formula, space group, case, theory, result, observed
SnSSe, #186, -, DFT (LDA), theoretical band-gap energy 0.36 eV, "SnSSe (alloy, P-3m1): band gap 1.59 eV (nanostructure, diffuse reflectance)"
InLiO, P4/mmm, -, r2SCAN+rVV10, density of electronic states g(E) within roughly 0.2 eV on either side of the Fermi level 0.117 states/eV per atom, -
MoSSe, -, "neutral vacant S site (Va_S) in a sheet, 36 atoms per supercell", DFT-PBEsol, out-of-plane distance between the outermost atoms 3.292 Å; average displacement of first-nearest-neighbor atoms away from the defect site -0.004 Å; max. displacement of host atoms 0.074 Å, -
K2PbPCl(100), #65, 13.1 Å thin film, DFT-r2SCAN, surface energy per unit area 0.10 J m-2, -